Simulation summary

Q: What does r2SCAN meta-GGA give for Ti5ReOs4 [R-3m, No. 166]?
A: The volume per atom is 15 Å^3/atom.

Task: estimate the HSEsol result for LiBiSe2 [P41212].
Answer: volume per atom 24 Å^3/atom

Task: estimate the r2SCAN meta-GGA result for FeNi2 [Pnma].
Answer: volume per atom 11 Å^3/atom

Task: estimate the r2SCAN meta-GGA result for YbMn4Be10As10 [C2/m].
Answer: volume per atom 16 Å^3/atom

Q: What does r2SCAN meta-GGA give for aluminium nitride [P6422, No. 181]?
A: The volume per atom is 9 Å^3/atom.
When AlN (P63mc) is measured, the volume is 10.43 Å³/atom (diffraction).

Task: estimate the r2SCAN meta-GGA result for GeNb9O9Cl20F [Cm].
Answer: volume per atom 22 Å^3/atom

Q: What does r2SCAN meta-GGA give for TaW [Pm-3m]?
A: The volume per atom is 17 Å^3/atom.

Task: estimate the r²SCAN+rVV10 result for TiPoTe [P3m1, No. 156].
Answer: volume per atom 29 Å^3/atom

Task: estimate the r2SCAN meta-GGA result for MnAl3N4 [P-43m].
Answer: volume per atom 11 Å^3/atom

Q: What does r²SCAN+rVV10 give for TlAgS2 [I-42d]?
A: The volume per atom is 25 Å^3/atom.

Q: What does r2SCAN meta-GGA give for LuAgV2Te4 [P21/m, No. 11]?
A: The volume per atom is 26 Å^3/atom.

Q: What does r2SCAN meta-GGA give for NaCaPbInSe4 [C2/c, No. 15]?
A: The volume per atom is 26 Å^3/atom.

Task: estimate the r2SCAN meta-GGA result for Os8Ga4Sn3Ge6 [C2/c, No. 15].
Answer: volume per atom 16 Å^3/atom

Q: What does r²SCAN+rVV10 give for RbCuTeS3 [Pmn21, No. 31]?
A: The volume per atom is 26 Å^3/atom.

Task: estimate the r2SCAN meta-GGA result for Li2HoYMg2W2N8 [P1].
Answer: volume per atom 14 Å^3/atom

Task: estimate the r²SCAN+rVV10 result for LaSbSe [P4/nmm, No. 129].
Answer: volume per atom 28 Å^3/atom

Task: estimate the r2SCAN meta-GGA result for silicon(IV) oxide [Fddd, No. 70] (NSP calculation).
Answer: volume per atom 11 Å^3/atom
Experimentally, SiO2 (P3221) has a volume of 13.03 Å³/atom (diffraction).

Task: estimate the r2SCAN meta-GGA result for SrCa6Pd3O12 [P1, No. 1].
Answer: volume per atom 13 Å^3/atom

Q: What does r2SCAN meta-GGA give for MgPdSn [R-3m, No. 166]?
A: The volume per atom is 21 Å^3/atom.

Task: estimate the r2SCAN meta-GGA result for CoCrO3 [R-3, No. 148].
Answer: volume per atom 9 Å^3/atom

Task: estimate the r²SCAN+U result for NiCo2(PO4)2 [C2/m, No. 12].
Answer: volume per atom 10 Å^3/atom

Task: estimate the r²SCAN+U result for AcNpO4 [R-3m].
Answer: volume per atom 15 Å^3/atom

Q: What does r2SCAN meta-GGA give for K6AlO3 [P-1]?
A: The volume per atom is 36 Å^3/atom.

Q: What does r2SCAN meta-GGA give for CaGaTiN3 [Cc, No. 9]?
A: The volume per atom is 13 Å^3/atom.

Q: What does r2SCAN meta-GGA give for YSbS3 [Pnma, No. 62]?
A: The volume per atom is 24 Å^3/atom.

Task: estimate the r²SCAN+rVV10 result for SbAsTe2Se [P3m1, No. 156].
Answer: volume per atom 29 Å^3/atom

Q: What does r²SCAN+rVV10 give for AuMo3Te3 [P63/m, No. 176]?
A: The volume per atom is 25 Å^3/atom.

Task: estimate the HSE06 hybrid DFT result for MgGe2O5 [Pmma, No. 51].
Answer: volume per atom 13 Å^3/atom

Q: What does r²SCAN+rVV10 give for Mg2InSbTe2 [Pmn21, No. 31]?
A: The volume per atom is 34 Å^3/atom.

Q: What does r²SCAN+rVV10 give for CsSbTe4 [P21/c]?
A: The volume per atom is 42 Å^3/atom.

Q: What does r2SCAN meta-GGA give for Hf3Ti2B8N [P-6m2, No. 187]?
A: The volume per atom is 10 Å^3/atom.

Q: What does r²SCAN+U give for LiNi2O4 [P4332]?
A: The volume per atom is 9 Å^3/atom.